{"formula": "Zr2CuSb3 (001) surface", "sg": "P-4m2", "xc": "r²SCAN+rVV10", "surface energy σ [J m⁻²]": 0.88}
{"formula": "Ba2BiNiO6", "sg": "Fm-3m", "xc": "r2SCAN", "density [g/cc]": 7.78, "formation energy with respect to competing phases [meV atom⁻¹]": 102, "cohesive energy [eV per atom]": 4.68, "DOS at the Fermi level [per eV per atom]": 0.12}
{"formula": "CsIn(SeO3)2", "sg": "R-3m", "xc": "r2SCAN", "net spin moment [Bohr magnetons per atom]": 0.00}
{"formula": "(H3O)Cl", "sg": "R3m", "xc": "r²SCAN+rVV10", "volume per atom [Å³ per atom]": 10.8}
{"formula": "ZrTiAs", "sg": "I4/mmm", "xc": "r2SCAN", "net spin moment [Bohr magnetons per atom]": 0.00}
{"formula": "W4TcP5 (10-13) surface", "sg": "P-6m2", "xc": "PET-MAD (on structures that it relaxed, not DFT)", "activation energy for dissociative chemisorption of N2(g) (ML potential energies and geometries) [eV]": 0.26, "N2 dissociation barrier from the adsorbed state, with energies and relaxed structures from a machine-learned interatomic potential [eV]": 1.88}
{"formula": "threefold vacancy beside Ta and La in HfO2 at Δμ(O) = −2.5 eV", "xc": "HSE06", "trap depth of the first electron [eV]": 2.09, "first-electron lattice relaxation energy E_rel [eV]": 1.33, "effective electron correlation energy U [eV]": 0.280, "Eb [eV]": 1.17}
{"formula": "Cu3TaTe2Se2", "sg": "Cmm2", "case": "(100) surface", "xc": "HSE06, with the vacuum from r²SCAN+rVV10", "IP_HSE06 [eV]": 4.78, "HSE06 electron affinity of the most stable surface [eV]": 3.01}
{"formula": "Cu3BrCl2", "sg": "Imm2", "xc": "r2SCAN", "net spin moment [Bohr magnetons per atom]": 0.00}
{"formula": "O3-LiCrO2", "xc": "r2SCAN", "volume per atom [Å³ per atom]": 8.7, "lab value": "volume 8.76 Å³/atom (diffraction)"}
{"formula": "ThPd2Si2", "sg": "I4/mmm", "xc": "r2SCAN", "density [g/cc]": 9.32, "formation energy with respect to competing phases [meV atom⁻¹]": -78, "cohesive energy [eV per atom]": 5.66, "DOS at the Fermi level [per eV per atom]": 0.42}
{"formula": "H3C–Si(O)(O)–O–Si–SH dimers at −1.5% strain", "xc": "PBE", "strain and steric energy [eV per dimer]": 0.85, "ionization energy [eV]": 4.17}
{"formula": "LiY2Os", "sg": "Fm-3m", "case": "(110) surface", "xc": "r²SCAN+rVV10", "surface energy σ [J m⁻²]": 1.50}
{"formula": "Sr3GaP3", "sg": "Cmce", "xc": "r²SCAN+rVV10", "density [g/cc]": 3.82, "formation energy with respect to competing phases [meV atom⁻¹]": -47, "cohesive energy [eV per atom]": 3.98}
{"formula": "SnSe doped to 10^18.63 cm⁻³ with sodium and grown at 300 °C with the anion chemical potential a fraction 1 of the way from the anion-poor to the anion-rich limit", "xc": "r²SCAN", "log₁₀ of the free-hole density nh in cm⁻³": 19.39, "supersaturation in energy terms [eV]": -0.235}
{"formula": "MgPt2 (210) surface", "sg": "Pnma", "xc": "PET-MAD, on a structure that it relaxed and DFT didn't", "carbon adatom adsorption energy Ead predicted by an ML potential on its own relaxed structure [eV]": 1.68}
{"formula": "PbThI6", "sg": "P-31c", "case": "Tl incorporated on the Pb sublattice", "xc": "the study of a defect (r²SCAN+rVV10, against HSE06's band edges, with one trapped carrier's self-interaction removed)", "E_f(defect) at EF = (EV + EC)/2 for the most favorable chemical potentials [eV]": 0.74, "peak emission energy Eem [eV]": 2.15, "classical capture barrier [eV]": 2.48}
{"formula": "Si:B ([B] = 10^18.15 cm⁻³) grown at 1200 °C", "xc": "HSE (25% exact exchange in Si, 33% in Ge) defect energies with mass action", "log₁₀ of the free-hole density nh in cm⁻³": 18.11, "log10 of the solubility limit in cm⁻³": 19.68, "supersaturation in energy terms [eV]": -0.569}
{"formula": "KCaP", "sg": "P4/nmm", "xc": "r²SCAN+rVV10", "net spin moment [Bohr magnetons per atom]": 0.00}
{"formula": "Na3YBr6", "sg": "P-31c", "xc": "r²SCAN+rVV10", "volume per atom [Å³ per atom]": 30.4}
{"formula": "ZnBe2O3", "sg": "Cc", "xc": "r2SCAN", "formation energy with respect to competing phases [meV atom⁻¹]": 62}
{"formula": "ordered Cs0.5Li0.5TlO2", "sg": "R3m", "xc": "r2SCAN", "computed direct gap Eg^dir [eV]": 0.78}
{"formula": "HgCrO2F4", "sg": "C2", "xc": "r²SCAN+rVV10", "net spin moment [Bohr magnetons per atom]": 0.00}
{"formula": "perovskite NaSbO3", "xc": "r2SCAN", "density [g/cc]": 5.67, "formation energy with respect to competing phases [meV atom⁻¹]": 49, "cohesive energy [eV per atom]": 4.17, "lab value": "NaSbO3 (R-3): density 4.8 g/cm³ (powder, commercial grade, about 95% pure)"}